DFT results

DFT (LDA) gives SrBi2SnO6 in R3 (at 4 GPa) a mean electronic relative permittivity of 5.642, a long-wavelength refractive index (mean over directions) of 2.375 and a birefringence (extraordinary less ordinary index) of -0.102.
DFT (LDA) gives 2H-AgGaO2 a calculated band gap of 0.66 eV. In experiments on AgGaO2 (R-3m), the optical gap is 2.4 eV (powder, optical onset).
DFT (LDA) gives Ca3Be2Cu2As4 in No. 164 a density of states within about 0.4 eV of the Fermi level of 0.150 states/eV per atom.
DFT-HSE06 predicts that VNbC in No. 160 has a lowest optical phonon at the zone centre (negative if imaginary) of 215.9 cm⁻¹.
DFT-PBEsol predicts that BeSnGe2P4 in I-4 has an energy of formation of 0.02 eV/atom.
MACE-MPA-0+D3(BJ) (machine-learned potential) predicts that scheelite-type YVO4 (-3% (100) biaxial strain) has an energy relative to the unstrained cell of 13.75 meV/atom and a mean in-plane stress, positive in tension of -5.892 GPa.
DFT-PBEsol gives half-Heusler TiCoAs an energy of formation of -0.91 eV/atom.
MACE-MPA-0 (machine-learned potential) predicts that SrPdCu2 in R-3m has a bulk modulus of 55 GPa.
optB88-vdW predicts that CdSbI in No. 11 has a volume of 40.5 Å³/atom.
PBEsol on HSE06 bands + spin-orbit coupling predicts that ordered Zr0.5Ti0.5S2 in No. 164 (-0.75% (0001) biaxial strain) has an electron mobility at 300 K (mean over directions) of 36.40 cm²/(V s), an electron mobility at 300 K (in the strained plane, on average) of 45.96 cm²/(V s), an electron mobility at 300 K (normal to the strained plane) of 17.30 cm²/(V s), a hole mobility at 300 K (mean over directions) of 44.74 cm²/(V s) and a hole mobility at 300 K (normal to the strained plane) of 92.63 cm²/(V s).
PET-OMat-S (machine-learned potential) gives InGa3P2Sb2 in No. 156 an energy of formation of -0.18 eV/atom.
DFT-HSE06 predicts that Ti3Zn2Al in P2/m has a calculated band gap of 0.00 eV.
PET-OMAD-S (machine-learned potential) gives Pd3Zn in Pm-3m (+1.5% biaxial strain in the (001) plane) (remark: without LO-TO splitting) a top optical phonon of 229 cm-1.
N12 predicts that SrCuZn2Sn in No. 44 has a volume of 20.6 Å³/atom.
DFT (LDA) predicts that NiCuC4N4 in No. 63 (remark: doubtful: the run may have ended in a false, metastable or unconverged electronic or spin state) has a largest spin moment on one atom of 0.000 μB.
HSE03 predicts that V3FeO6 in R3 has a net moment of 1.10 μB/atom.
PET-OMAD-S+D3(BJ) (machine-learned potential) gives AgCuCdGeSe3S in No. 1 a bulk modulus of 66 GPa.
SevenNet-l3i5 (machine-learned potential) gives AuNiO2 in R-3m a highest zone-centre vibration of the computed cell of 520.6 cm⁻¹.
DFT-HSE06 gives ordered Ti2Mg0.5Cd0.5 in No. 65 a calculated band gap of 0.00 eV.
DFT-r2SCAN gives Zr8AgAuIn2 in No. 12 (+3% (001) biaxial strain) a density of states within about 0.4 eV of the Fermi level of 0.956 states/eV per atom and a mean in-plane stress, positive in tension of 0.886 GPa.
MACE-MPA-0 (machine-learned potential) predicts that CuPS3 in P42/mnm (at 2 GPa) has a volume of 20.2 Å³/atom.
DFT-PBEsol gives V6SiAs in Pm-3 an energy of formation of -0.52 eV/atom.
DFT-HSE06 gives Ca2Rh3Li in No. 166 a transverse speed of sound in a polycrystal of 2.453 km/s and an elastic Debye temperature of 311.8 K.
GFN1-xTB (tight binding) gives Pd7Sn in No. 225 a shear modulus (Hill average) of 32.97 GPa, a Young's modulus (Hill average) of 92.80 GPa, an elastic constant C11 of 188.8 GPa, an elastic constant C12 of 155.5 GPa, an elastic constant C44 of 51.95 GPa and a Poisson's ratio (Hill average) of 0.407.
rSCAN gives ordered ZnSe0.25Te0.75 in No. 160 a hole mass (harmonic mean over directions) of 0.240 m_e.
DFT-PBEsol predicts that Na3Au2Br in P4/mmm has an elastic constant C33 of 52.30 GPa, an elastic constant C44 of 11.56 GPa, a Poisson's ratio (Hill average) of 0.319, a longitudinal speed of sound in a polycrystal of 2.538 km/s, a transverse speed of sound in a polycrystal of 1.307 km/s and an elastic Debye temperature of 155.8 K.
DFT-PBEsol predicts that Y3AgZn2 in No. 123 has an elastic constant C33 of 100.7 GPa, an elastic constant C44 of 41.26 GPa, a Drude plasma energy (mean over directions) of 3.176 eV, a Drude plasma energy (in the basal plane) of 3.362 eV, a Drude plasma energy (along c) of 2.767 eV and a resistivity times mean free path, ρλ (mean over directions) of 17.25 10⁻¹⁶ Ω m².
DFT-r2SCAN gives RbScO2 in No. 194 (uniaxial [1-100] strain of +1%) a lattice constant a of 3.272 Å, a lattice constant c of 12.77 Å, a density of 4.585 g/cm³, a mean distance to the nearest neighbour of 2.329 Å, a shortest distance from O to its first shell of neighbours of 2.161 Å and a longest distance from O to its first shell of neighbours of 2.177 Å. In the lab, unstrained RbScO2 (β, P63/mmc) shows a = 3.25, c = 12.79 Å (X-ray diffraction).
sX-LDA gives ordered In0.8Ga0.2Sb in No. 44 (remark: doubtful: the gap is so narrow that the bands may be crossed or inverted) a calculated band gap of 0.02 eV. As measured, In0.8Ga0.2Sb (alloy, F-43m) has a band gap of 0.23 eV (polycrystal, 300 K, electrical and optical).
DFT (LDA) gives Ca2FeH6 in No. 225 a volume of 8.9 Å³/atom.
evGW0@r2SCAN predicts that YScIn2N4 in No. 166 (at 15 gigapascals) has a calculated smallest direct gap of 3.372 eV.
PET-OMat-S (machine-learned potential) predicts that GeSi2 in No. 74 (at 4 gigapascals) has a volume of 20.4 Å³/atom.